DFT results

[r2SCAN] Ni3B [Pnma], (121) surface, no spin: work function φ = 5.07 eV
[r²SCAN+rVV10] rhombohedral Al4ZnAs4Se [R3m], neutral V_Zn defect: vacancy-induced change in total magnetic moment = 0.86 μB
[r2SCAN] cubic ordered GaSb0.125As0.875 [F-43m]: volume = 23.5 Å^3/atom
[HSE06 with spin-orbit coupling where it matters, averaged at 300 K, over all directions] tetragonal In2Zn5Te8 [I-4m2]: average hole effective mass (HSE06) = 0.56 mₑ
[r²SCAN+rVV10, averaged at 300 K] zincblende BeTe: ⟨m_h*⟩ = 0.41 mₑ
[r2SCAN] CuBS2 [I-42d]: calculated density = 4.09 g/cm3, E_compound − E_competing phases = -15 meV/atom, E_coh per atom = 4.43 eV per atom
[r²SCAN+rVV10] monoclinic KSnC2O4F [P21/c]: volume = 14.3 Å^3/atom; vs experiment: volume = 15.36 Å³/atom (273 K, diffraction)
[r2SCAN] monoclinic W2LuLiO8 [P2/c]: calculated density = 7.89 g/cm3, E_compound − E_competing phases = -25 meV/atom, E_coh per atom = 6.45 eV per atom
[r2SCAN] trigonal Cu2Mg2Ca3P4 [P-3m1]: elastic shear modulus = 51 GPa, Young's modulus = 124 GPa
[r2SCAN] (111) cubic Al2CoTa3C surface [Fd-3m]: fluorine adsorption energy calculated with the r²SCAN functional = -2.246 eV
[r2SCAN] (110) orthorhombic NiSc2Si3 surface [Pmmn], spin polarization neglected: work function φ = 4.16 eV
[the study of a defect (r²SCAN, against HSE06's band edges, with one trapped carrier's self-interaction removed)] Hf3ZrO8 [P-1], interstitial Na: defect formation energy E_f (E_F at midgap, most favorable chemical potentials) = 1.07 eV, energy to form the interstitial from its elemental reservoir at a mid-gap Fermi level = 0.94 eV
[r2SCAN] tetragonal MoTi4C4 [I4/m], single magnesium impurity atom: Mg solution energy E_sol = 0.80 eV, ΔH_sol(Mg) at saturation = 0.80 eV, relaxation volume of the Mg solute = 3.0 Å³
[r2SCAN] monoclinic Ni3ZrSi2 [C2/m]: calculated density = 6.89 g/cm3, E_compound − E_competing phases = 0 meV/atom, E_coh per atom = 5.60 eV per atom, N(E_F) = 0.51 per eV per atom
[r²SCAN+U+rVV10] monoclinic MnGeBr4 [C2/m]: volume = 28.1 Å^3/atom
[a hydrogen-like model (on r²SCAN+rVV10's band mass)] tetragonal In3AgSb2Te2 [P-4m2], As_i defect (remark: a hydrogen-like estimate): acceptor transition level relative to the valence band maximum = 0.04 eV, trap depth of the deepest defect level, relative to the nearest band edge = 0.04 eV